Q: What does DFT-r2SCAN give for BaMg12Au6 in R-3m, #166?
A: The mean atomic volume is 22.4 Å³/atom.

Task: estimate the DFT-r2SCAN result for K2MnO4 in Pnma.
Answer: mean atomic volume 16.3 Å³/atom
Measurements on it find a volume of 16.65 Å³/atom (diffraction).

Task: estimate the r²SCAN+rVV10 result for Cs2Zn3SnP4 in Ibam, #72.
Answer: mean atomic volume 24.9 Å³/atom

Task: estimate the r²SCAN+rVV10 result for Ru6Al5Ge in Cmmm, #65.
Answer: mean atomic volume 13.2 Å³/atom

Q: What does DFT-r2SCAN give for Ca16AuSi7O32 in Cm, #8?
A: The mean atomic volume is 13.9 Å³/atom.

Task: estimate the HSE06+D3 result for Cu3AsTe4 in I-42m, #121.
Answer: mean atomic volume 25.2 Å³/atom

Q: What does r²SCAN+rVV10 give for Y5BTe4 in I4/m?
A: The mean atomic volume is 27.3 Å³/atom.

Q: What does r²SCAN0 give for Ba15CaHf16O48 in Cm, #8?
A: The mean atomic volume is 14.4 Å³/atom.

Task: estimate the DFT-HSE06 result for Al27Sb26N in P1, #1.
Answer: mean atomic volume 28.2 Å³/atom

Q: What does r²SCANh give for YSc7Al24N32 in Cmm2?
A: The mean atomic volume is 11.4 Å³/atom.

Task: estimate the DFT-r2SCAN result for Y11Ta5O28 in C2/m.
Answer: mean atomic volume 12.9 Å³/atom

Q: What does DFT-r2SCAN give for VMn2Al5 in I4/mmm?
A: The mean atomic volume is 14.0 Å³/atom.